Computed values

barium lanthanum cobalt oxide BaLaCoO4 (#41)
functional: PBE+U
volume per atom: 14.7 Å^3/atom

yttrium protactinium oxide YPaO4 (#141)
functional: DFT-r2SCAN
total (electronic + ionic) dielectric constant: 22.2

TiVO4 (Pmmm), -1.5% biaxial strain in the (001) plane, other dimensions held
functional: CHGNet 0.3.0 (machine-learned potential)
strain-induced change in total energy: 6.996 meV atom⁻¹
mean in-plane stress (negative in compression): -7.627 GPa

ordered AlP0.5As0.5 (#115), [110] axis strained uniaxially by +1%
functional: DFT-PBEsol
lowest zone-centre optic mode frequency (negative when imaginary): 84.14 cm-1

Al6PAs3Sb2 (#156)
functional: DFT-PBE
reciprocal of the direction-averaged inverse hole effective mass: 0.260 mₑ
arithmetic mean of the Voigt and Reuss shear moduli: 34.92 GPa
Young's modulus E in the Hill approximation: 88.01 GPa
single-crystal elastic constant C11: 111.7 GPa
single-crystal elastic constant C12: 39.71 GPa

K2TaNbO6 (P4/mmm), -0.5% biaxial strain in the (110) plane
functional: DFT-PBEsol
remark: without LO-TO splitting
top zone-centre optical mode: 840 cm-1

B2 RuAl (#221)
functional: DFT-PBE
average DOS within approximately ±0.2 eV of the Fermi level: 0.813 states/eV per atom
avg. Fermi velocity v_F: 5.455 10⁵ m/s
ħω_p (directional average): 7.689 eV
directionally averaged resistivity–mean free path product: 5.623 10⁻¹⁶ Ω m²

potassium scandium titanium oxide KScTi2O6 (#123)
functional: PET-OMat-S (machine-learned potential)
incompressibility: 174 GPa

silver palladium tin oxide Ag2PdSnO4 (#119)
functional: DFT-r2SCAN
calculated band gap: 0.00 eV

titanium molybdenum carbide TiMo2C3 (#187)
functional: DFT-PBE
volume per atom: 10.5 Å^3/atom

zinc-blende InP (#216)
functional: SevenNet-l3i5 (machine-learned potential)
incompressibility: 64 GPa
observed: bulk modulus = 71.1 GPa (zincblende, ultrasonic)

InB2Sb3 (#156)
functional: PET-OMAD-S (machine-learned potential)
lowest zone-centre optic mode frequency (negative when imaginary): 35.42 cm-1

Ti2Mo2Ge3Si5 (#38)
functional: MACE-MPA-0 (machine-learned potential)
lowest zone-centre optic mode frequency (negative when imaginary): 95.41 cm-1

Nb2CB (#166), with the lattice vectors of Mo2CB
functional: DFT-r2SCAN
mean nearest-neighbor separation: 2.205 Å
mean Nb-site bond distance (CN = 6): 2.211 Å

Mn3Ir (P63/mmc), -2.25% uniaxial strain along [1-100]
functional: DFT-PBE
volume per atom: 11.6 Å^3/atom

sodium niobium sulfide NaNbS2 (#194)
functional: PET-OMAD-S (machine-learned potential)
volume per atom: 17.5 Å^3/atom
observed: volume = 17.81 Å³/atom (diffraction)